DFT results

ordered Ge0.1Si0.9 (space group Imm2, No. 44)
functional: PET-OMAD-S (machine-learned potential)
θ_D from elastic constants: 522.1 K

Ga3AlN3P (space group R3m, No. 160)
functional: GGA-PBEsol
θ_D from elastic constants: 574.3 K

MgCd3SeTe3 (space group P3m1)
functional: HSEsol
θ_D from elastic constants: 173.6 K

ordered TaGe0.25Si1.75 (space group Pmm2, No. 25)
functional: GGA-PBEsol
θ_D from elastic constants: 546.9 K

ordered Sc0.75Ga0.25N (space group Cmmm, No. 65)
functional: GGA-PBEsol
θ_D from elastic constants: 777.9 K

SrMg2SbBi (space group P3m1, No. 156)
functional: GGA-PBEsol
θ_D from elastic constants: 235.1 K

SnSSe (space group I2_12_12_1, No. 24)
functional: GGA-PBEsol
θ_D from elastic constants: 139.2 K

MoP (space group Pnma)
functional: PET-OMAD-S (machine-learned potential)
θ_D from elastic constants: 544.6 K
measured: MoP (hexagonal WC-type, P-6m2): Debye temperature = 573 K (single crystal, calorimetric, specific heat)